According to r²SCAN+rVV10 shifted to the HSE06 gap, Rb₃AuS₂ (space group R-3c) has a n∞ of 1.90, a clamped-ion dielectric permittivity ε(∞) of 3.62, a refractive index at 589 nm of 1.98, a long-wavelength birefringence of 0.278, an optical anisotropy Δn (589 nm) of 0.331 and a Vd of 16.

According to r²SCAN shifted to the HSE06 gap, AgCuF₃ (space group C2/c) has a n∞ of 1.78, a clamped-ion dielectric permittivity ε(∞) of 3.15, a refractive index at 589 nm of 1.84, a long-wavelength birefringence of 0.041, an optical anisotropy Δn (589 nm) of 0.045 and a Vd of 15.

According to r²SCAN shifted to the HSE06 gap, Y₄Si₃S₁₂ (space group R3c) has a n∞ of 2.48, a clamped-ion dielectric permittivity ε(∞) of 6.13, a refractive index at 589 nm of 2.60, a long-wavelength birefringence of 0.015, an optical anisotropy Δn (589 nm) of 0.014 and a Vd of 16.

At the r²SCAN+rVV10 shifted to the HSE06 gap level, vacancy-ordered double perovskite Rb₂ZrCl₆ (space group Fm-3m) shows a n∞ of 1.78, a clamped-ion dielectric permittivity ε(∞) of 3.17, a refractive index at 589 nm of 1.82, a Vd of 28, a threshold energy for direct absorption of 1 per micrometer of 4.98 eV and a calculated absorption threshold measured from the band-gap energy of 0.14 eV.

At the r²SCAN shifted to the HSE06 gap level, Nb₂OsPtSn₂ (space group I-42d) shows a n∞ of 4.36, a clamped-ion dielectric permittivity ε(∞) of 19.0, a refractive index at 589 nm of 6.62, a long-wavelength birefringence of 0.008, an optical anisotropy Δn (589 nm) of 0.089 and a threshold energy for direct absorption of 1 per micrometer of 1.72 eV.

According to r²SCAN+rVV10 shifted to the HSE06 gap, AgH2Cl4 (space group P-1) has a n∞ of 2.09, a clamped-ion dielectric permittivity ε(∞) of 4.39, a refractive index at 589 nm of 1.52, a long-wavelength birefringence of 0.761, an optical anisotropy Δn (589 nm) of 0.913 and a threshold energy for direct absorption of 1 per micrometer of 1.64 eV.

At the r²SCAN+rVV10 shifted to the HSE06 gap level, DyAg(C2O4)(SO4)·H2O (space group C2/m) shows a n∞ of 1.69, a clamped-ion dielectric permittivity ε(∞) of 2.84, a refractive index at 589 nm of 1.71, a long-wavelength birefringence of 0.134, an optical anisotropy Δn (589 nm) of 0.139 and a Vd of 47.

According to r²SCAN+rVV10 shifted to the HSE06 gap, Ba3AlSb3 (space group Cmce) has a n∞ of 3.08, a clamped-ion dielectric permittivity ε(∞) of 9.51, a refractive index at 589 nm of 3.53, a long-wavelength birefringence of 0.142, an optical anisotropy Δn (589 nm) of 0.033 and a threshold energy for direct absorption of 1 per micrometer of 1.20 eV.

At the r²SCAN shifted to the HSE06 gap level, SrCu₂O₃ (space group Cmmm) shows a n∞ of 2.34, a clamped-ion dielectric permittivity ε(∞) of 5.48, a refractive index at 589 nm of 2.55, a long-wavelength birefringence of 0.980, an optical anisotropy Δn (589 nm) of 1.325 and a threshold energy for direct absorption of 1 per micrometer of 3.52 eV.

According to r²SCAN+rVV10 shifted to the HSE06 gap, La₄Bi₂S₉ (space group Pnma) has a n∞ of 2.90, a clamped-ion dielectric permittivity ε(∞) of 8.39, a refractive index at 589 nm of 3.24, a long-wavelength birefringence of 0.065, an optical anisotropy Δn (589 nm) of 0.119 and a threshold energy for direct absorption of 1 per micrometer of 2.27 eV.

According to r²SCAN+rVV10 shifted to the HSE06 gap, PbAt₂ (space group R-3m) has a n∞ of 2.72, a clamped-ion dielectric permittivity ε(∞) of 7.39, a refractive index at 589 nm of 3.08, a long-wavelength birefringence of 0.013, an optical anisotropy Δn (589 nm) of 0.053 and a threshold energy for direct absorption of 1 per micrometer of 2.48 eV.

At the r²SCAN shifted to the HSE06 gap level, BiNpO₄ (space group P4/mmm) shows a n∞ of 3.14, a clamped-ion dielectric permittivity ε(∞) of 9.86, a refractive index at 589 nm of 2.44, a long-wavelength birefringence of 0.034, an optical anisotropy Δn (589 nm) of 0.233 and a threshold energy for direct absorption of 1 per micrometer of 1.15 eV.

According to r²SCAN+rVV10 shifted to the HSE06 gap, RbNaCe₂S₄ (space group Imma) has a n∞ of 2.04, a clamped-ion dielectric permittivity ε(∞) of 4.17, a refractive index at 589 nm of 2.11, a long-wavelength birefringence of 0.007, an optical anisotropy Δn (589 nm) of 0.009 and a threshold energy for direct absorption of 1 per micrometer of 2.63 eV.

At the r²SCAN+U shifted to the HSE06 gap level, Dy2Co(SO4)2(TeO3)2 (space group P-1) shows a n∞ of 1.82, a clamped-ion dielectric permittivity ε(∞) of 3.30, a refractive index at 589 nm of 1.84, a long-wavelength birefringence of 0.084, an optical anisotropy Δn (589 nm) of 0.092 and a Vd of 44.

According to r²SCAN+U shifted to the HSE06 gap, La2CoSnO6 (space group P21/c) has a n∞ of 2.06, a clamped-ion dielectric permittivity ε(∞) of 4.25, a refractive index at 589 nm of 2.10, a long-wavelength birefringence of 0.024, an optical anisotropy Δn (589 nm) of 0.025 and a Vd of 36.

At the r²SCAN+rVV10 shifted to the HSE06 gap level, Ba₃Ta₂Se₉ (space group P2₁/c) shows a n∞ of 2.87, a clamped-ion dielectric permittivity ε(∞) of 8.24, a refractive index at 589 nm of 3.58, a long-wavelength birefringence of 0.368, an optical anisotropy Δn (589 nm) of 0.754 and a threshold energy for direct absorption of 1 per micrometer of 2.02 eV.

Experiment gives MoSi2 (C11b, I4/mmm) a refractive index of 2.991 (single crystal, at 400 nm, along c, ellipsometry). According to r²SCAN shifted to the HSE06 gap, β-MoSi₂ has a n∞ of 4.77, a clamped-ion dielectric permittivity ε(∞) of 22.8, a refractive index at 589 nm of 6.18, a long-wavelength birefringence of 0.222, an optical anisotropy Δn (589 nm) of 1.153 and a threshold energy for direct absorption of 1 per micrometer of 1.26 eV.

At the r²SCAN+rVV10 shifted to the HSE06 gap level, C₂H₄N₈O₆ (space group P-1) shows a n∞ of 1.73, a clamped-ion dielectric permittivity ε(∞) of 2.99, a refractive index at 589 nm of 1.77, a long-wavelength birefringence of 0.169, an optical anisotropy Δn (589 nm) of 0.184 and a Vd of 27.

According to r²SCAN+U shifted to the HSE06 gap, BaNi2Sc8O15 (space group Cmc21) has a n∞ of 1.99, a clamped-ion dielectric permittivity ε(∞) of 3.96, a refractive index at 589 nm of 2.03, a long-wavelength birefringence of 0.021, an optical anisotropy Δn (589 nm) of 0.022 and a Vd of 39.

According to r²SCAN shifted to the HSE06 gap, B₈O (space group Pm) has a n∞ of 2.50, a clamped-ion dielectric permittivity ε(∞) of 6.25, a refractive index at 589 nm of 2.58, a long-wavelength birefringence of 0.012, an optical anisotropy Δn (589 nm) of 0.016 and a Vd of 25.

According to r²SCAN+rVV10 shifted to the HSE06 gap, NaZn2GaCl6 (space group C2/c) has a n∞ of 1.79, a clamped-ion dielectric permittivity ε(∞) of 3.22, a refractive index at 589 nm of 1.84, a long-wavelength birefringence of 0.036, an optical anisotropy Δn (589 nm) of 0.040 and a Vd of 26.

According to r²SCAN shifted to the HSE06 gap, CsPuMo₂O₈ (space group P-3m1) has a n∞ of 1.84, a clamped-ion dielectric permittivity ε(∞) of 3.37, a refractive index at 589 nm of 1.92, a long-wavelength birefringence of 0.008, an optical anisotropy Δn (589 nm) of 0.051 and a threshold energy for direct absorption of 1 per micrometer of 2.70 eV.

According to r²SCAN shifted to the HSE06 gap, Ca₂BiSbO₆ (space group P2₁/m) has a n∞ of 2.14, a clamped-ion dielectric permittivity ε(∞) of 4.58, a refractive index at 589 nm of 2.24, a long-wavelength birefringence of 0.066, an optical anisotropy Δn (589 nm) of 0.092 and a threshold energy for direct absorption of 1 per micrometer of 3.13 eV.

At the r²SCAN shifted to the HSE06 gap level, Ba₂CuF₆ (space group Cmce) shows a n∞ of 1.56, a clamped-ion dielectric permittivity ε(∞) of 2.43, a refractive index at 589 nm of 1.57, a long-wavelength birefringence of 0.026, an optical anisotropy Δn (589 nm) of 0.034 and a Vd of 54.

According to r²SCAN+rVV10 shifted to the HSE06 gap, C₁₁H₁₃ClN₂O₂ (space group P2₁) has a n∞ of 1.75, a clamped-ion dielectric permittivity ε(∞) of 3.07, a refractive index at 589 nm of 1.80, a long-wavelength birefringence of 0.224, an optical anisotropy Δn (589 nm) of 0.262 and a Vd of 22.

At the r²SCAN+rVV10 shifted to the HSE06 gap level, Cs₂RbRhCl₆ (space group Fm-3m) shows a n∞ of 1.76, a clamped-ion dielectric permittivity ε(∞) of 3.11, a refractive index at 589 nm of 1.80, a Vd of 29, a threshold energy for direct absorption of 1 per micrometer of 4.97 eV and a calculated absorption threshold measured from the band-gap energy of 1.42 eV.

According to r²SCAN shifted to the HSE06 gap, Cm₂(CN₂)NCl (space group Cmmm) has a n∞ of 2.29, a clamped-ion dielectric permittivity ε(∞) of 5.24, a refractive index at 589 nm of 2.39, a long-wavelength birefringence of 0.121, an optical anisotropy Δn (589 nm) of 0.123 and a threshold energy for direct absorption of 1 per micrometer of 3.32 eV.

According to r²SCAN shifted to the HSE06 gap, AgZnAsO₄ (space group I-4) has a n∞ of 1.80, a clamped-ion dielectric permittivity ε(∞) of 3.23, a refractive index at 589 nm of 1.83, a long-wavelength birefringence of 0.033, an optical anisotropy Δn (589 nm) of 0.038 and a Vd of 29.

In experiments on Y2SiO5 (C2/c), the refractive index is 1.8 (at 420 nm, at emission peak wavelength) and the electronic permittivity is 3.12 (middle principal value, infrared generalized ellipsometry). According to r²SCAN shifted to the HSE06 gap, Y2SiO5 (space group P21/c) has a n∞ of 1.82, a clamped-ion dielectric permittivity ε(∞) of 3.31, a refractive index at 589 nm of 1.84, a long-wavelength birefringence of 0.022, an optical anisotropy Δn (589 nm) of 0.024 and a Vd of 57.

According to r²SCAN+rVV10 shifted to the HSE06 gap, C₂₀H₁₂AgN₃O₃ (space group P-1) has a n∞ of 1.97, a clamped-ion dielectric permittivity ε(∞) of 3.87, a refractive index at 589 nm of 2.11, a long-wavelength birefringence of 0.769, an optical anisotropy Δn (589 nm) of 0.999 and a threshold energy for direct absorption of 1 per micrometer of 3.01 eV.

According to r²SCAN+U shifted to the HSE06 gap, MgMnFeO₄ (space group P4₁22) has a n∞ of 2.14, a clamped-ion dielectric permittivity ε(∞) of 4.57, a refractive index at 589 nm of 2.29, a long-wavelength birefringence of 0.079, an optical anisotropy Δn (589 nm) of 0.073 and a threshold energy for direct absorption of 1 per micrometer of 2.37 eV.

According to r²SCAN shifted to the HSE06 gap, BiTa₂O₆F (space group Imma) has a n∞ of 2.15, a clamped-ion dielectric permittivity ε(∞) of 4.62, a refractive index at 589 nm of 2.22, a long-wavelength birefringence of 0.049, an optical anisotropy Δn (589 nm) of 0.053 and a Vd of 23.